First-principles data

Al1 As1 Ga1 N1 (No. 156), on the lattice of GaAlNP by PW91 (remark: doubtful) => DOS within ~0.2 eV of E_F 0.124 states/eV per atom
O2 Sn1 (No. 164) by DFT-LDA => calculated E_g (direct) 1.498 eV [measured: O2 Sn1 (rutile, P42/mnm): band gap 3.7 eV]
ordered SrZr0.5Ti0.5O3 (No. 124) by rigid-ion Morse (force field) => average volume per atom 13.1 Å³ per atom
Hg1 S1 Sn1 Te1 (No. 123), at 4 GPa by r2SCAN meta-GGA => DOS within ~0.2 eV of E_F 0.227 states/eV per atom, mean carrier speed at the Fermi energy 8.471 10⁵ m/s
Mo2 N3 W1 (No. 187), on the lattice of Mo2CrN3 by DFT (PBEsol) => average nearest-neighbor distance 2.103 Å, mean bond length between the W site and its 6 nearest neighbours 2.099 Å
Ba1 La2 O6 Ti1 (No. 155), at 2 GPa by DFT-LDA => average volume per atom 16.4 Å³ per atom
hexagonal La2O2S (P-3m1) by MACE-MPA-0 (machine-learned potential) => average volume per atom 19.9 Å³ per atom [measured: volume 19.70 Å³/atom (diffraction)]
Ag3 In3 Sb1 Sn1 (No. 6), +2.4% biaxial strain in the (010) plane by r2SCAN meta-GGA (remark: doubtful) => DOS within ~0.2 eV of E_F 0.351 states/eV per atom, energy relative to the unstrained structure 2.646 meV per atom
CuZnO2 (P-4m2), +3% biaxial strain in the (001) plane, other dimensions held by DFT-LDA => average nearest-neighbor distance 1.961 Å, shortest O–neighbor distance in the first coordination shell 1.935 Å, maximum first-shell bond length around oxygen 1.991 Å
Nb1 O4 Zr1 (No. 115) by r2SCAN meta-GGA => DOS within ~0.2 eV of E_F 0.642 states/eV per atom
CuNi2O3 (C2/m) by HSE06 hybrid DFT (remark: doubtful) => total magnetic moment per atom 0.00 μ_B/atom
ordered BaHf0.5Zr0.25Ti0.25O3 (No. 107) by DFT (PBEsol) (remark: doubtful) => m_h* (harmonic average over directions) 1.227 mₑ
orthorhombic tridymite (SiO2) (C2221), +1.5% biaxial strain in the (001) plane by DFT (PBEsol) => average volume per atom 15.9 Å³ per atom [measured: unstrained SiO2 (C2221): volume 15.08 Å³/atom (diffraction)]
Dy1 Fe1 Ni4 (No. 187) by DFT (PBE) => DOS within ~0.2 eV of E_F 1.613 states/eV per atom, degree of spin polarisation around E_F -71.18 %, largest local spin magnetic moment μ_spin 4.722 Bohr magnetons
Ge2 Ni2 Th1 (No. 139), +0.75% biaxial strain in the (001) plane by r2SCAN meta-GGA => (001) out-of-plane strain -0.728 %
ordered Hg0.5Cd0.5S0.75Se0.25 (No. 156), -1.5% biaxial strain in the (11-20) plane, other dimensions held by Stillinger-Weber (force field) => energy relative to the unstrained structure 5.268 meV per atom, mean biaxial stress (tension positive) -2.261 GPa
Gd4 Ge6 Zn5 (No. 36) by PBE+U => average volume per atom 20.7 Å³ per atom [measured: volume 20.38 Å³/atom (diffraction)]
Pb5C4Ge (R3m), at 0.5 GPa by DFT (PBEsol) => cell parameter a 3.817 Å, c 48.97 Å, mass density 9.326 g/cm3, average nearest-neighbor distance 2.327 Å, shortest Pb–neighbor distance in the first coordination shell 2.255 Å, maximum first-shell bond length around lead 2.330 Å
HfSiN2O (Cc) by DFT-LDA => average volume per atom 14.8 Å³ per atom
Al1 As3 B2 (No. 156), +1.6% biaxial strain in the (0001) plane, other dimensions held by rVV10 => DOS within ~0.4 eV of E_F 0.236 states/eV per atom, mean biaxial stress (tension positive) 4.031 GPa
Mo1 N2 Nb1 (No. 123), on the lattice of ZrNbN2 by LDA (VWN) => total magnetic moment per atom 0.00 μ_B/atom
ordered NbAs0.5P0.5 (No. 44) by DFT (PBE) => cell parameter a 3.401 Å, unit-cell edge length b 10.27 Å, c 11.59 Å, mass density 7.179 g/cm3, average nearest-neighbor distance 2.573 Å, shortest As–neighbor distance in the first coordination shell 2.574 Å
ordered Ba0.5Sr0.5Hf0.5Zr0.5O3 (No. 216) by MACE-MPA-0 (machine-learned potential) => average volume per atom 14.8 Å³ per atom
Mg6 S5 Se1 (No. 156), -2% biaxial strain in the (10-10) plane by SevenNet-0 (machine-learned potential) => energy relative to the unstrained structure 4.935 meV per atom, mean biaxial stress (tension positive) -1.653 GPa